Computed values

| compound | symmetry | case | theory | result | expt. |
|---|---|---|---|---|---|
| 4H-ZnS | - | -4.5% biaxial strain in the (0001) plane, other dimensions held | PBE | lowest optical phonon at the zone centre (negative if imaginary) 48.96 cm⁻¹; mean electronic relative permittivity 5.905; long-wavelength refractive index (mean over directions) 2.430; birefringence (extraordinary less ordinary index) 0.066 | unstrained ZnS (phase not stated): refractive index = 2.26 (at 3000 nm); unstrained ZnS (sphalerite, F-43m): electronic permittivity = 5.2; unstrained ZnS (wurtzite, P63mc): size of the birefringence = 0.02 |
| SrMgO2 | P4/mmm | - | PBEsol | energy of formation -2.43 eV per atom | - |
| TaNb2C3 | I4/mmm, no. 139 | on the lattice of TaNb2N3 | r2SCAN | mean distance to the nearest neighbour 2.197 Å; mean distance from the C site to its 6 nearest neighbours 2.208 Å | - |
| simple cubic Sb | - | at 1.5 GPa | PET-OMat-S (machine-learned potential) | volume 28.9 Å³ per atom | Sb (Pm-3m) at ambient pressure: volume = 31.55 Å³/atom (diffraction) |
| SiO2 | Pna21, no. 33 | -1.5% uniaxial strain along [001] | PBE | volume 15.3 Å³ per atom | unstrained SiO2 (P3221): volume = 13.03 Å³/atom (diffraction) |
| fluorite CdF2 | - | - | WC | hole mass (harmonic mean over directions) 2.778 m_e | - |
| TiTaO4 | Pmn21, no. 31 | - | PBEsol | net moment 0.08 μB per atom | - |
| In3NPAs | P3m1, no. 156 | - | PBEsol+SOC | density of states within about 0.2 eV of the Fermi level 0.115 states/eV per atom | - |
| BiSbO4 | Cmmm, no. 65 | - | PBEsol | lattice constant a 7.140 Å; lattice constant b 7.341 Å; lattice constant c 3.274 Å; density 7.639 g/cm³; mean distance to the nearest neighbour 2.055 Å; shortest distance from Bi to its first shell of neighbours 2.298 Å | - |
| YSc2InN4 | P2/m, no. 10 | +2.25% biaxial strain in the (001) plane, other dimensions held | PBEsol | energy relative to the unstrained cell 16.52 meV/atom; mean in-plane stress, positive in tension 9.682 GPa | - |
| SrCuSb | P63/mmc, no. 194 | +2% uniaxial strain along [0001], other dimensions held | revPBE | energy relative to the unstrained cell 2.155 meV/atom; uniaxial stress, positive in tension 1.171 GPa | - |
| ordered Ba0.5Sr0.5HfO3 | P4/mmm, no. 123 | +1% uniaxial strain along [010] | PBE+D3(BJ)-ATM | volume 14.5 Å³ per atom | - |
| Sc2CuS3Se | P-6m2, no. 187 | -1.5% uniaxial strain along [11-20] | LDA | volume 20.0 Å³ per atom | - |
| HfN | F-43m, no. 216 | - | vdW-DF-cx | density of states at the Fermi level 0.319 states/eV per atom; energy relative to the P63/mmc structure 350.9 meV/atom | - |
| CsCl-type SiRu | Pm-3m | - | TPSS | volume 12.5 Å³ per atom | - |
| ordered Sn0.5Ge1.5SiN4 | Pm, no. 6 | +1.5% uniaxial strain along [100] | PBE | mean electron mass 0.29 electron masses | - |
| ordered AlTe0.25Se0.5S0.25 | P3m1, no. 156 | +0.75% biaxial strain in the (0001) plane | PBE+D3(BJ) | volume 25.4 Å³ per atom | - |
| SrS | Fm-3m, no. 225 | on the lattice of SrSe | PET-MAD-S 1.6+D3(BJ) (machine-learned potential) | bulk modulus 36 GPa | unstrained SrS (Fm-3m): bulk modulus = 58 GPa (powder) |
| GaAlN2 | P3m1 | P3m1 order with 17% unlike pairs | GW (G0W0@PBE) | theoretical band gap 3.72 eV | - |
| Ru2RhCo | Pmm2, no. 25 | +1% biaxial strain in the (001) plane | PBEsol | net moment 0.00 μB per atom | - |
| InAl2N2As | Imm2 | - | PBEsol | energy of formation -0.70 eV per atom | - |
| TiTaRu2 | P4/mmm, no. 123 | - | PBEsol | energy of formation -0.53 eV per atom | - |
| CoTi | Pm-3m, no. 221 | - | PBEsol | density 7.002 g/cm³; mean distance to the nearest neighbour 2.543 Å; lattice constant a 2.937 Å; mean distance from the Ti site to its 8 nearest neighbours 2.543 Å | a = 2.986 Å (CsCl type) |
| GaScN2 | P4/mmm | - | PET-MAD-S 1.6 (machine-learned potential) | volume 10.5 Å³ per atom | - |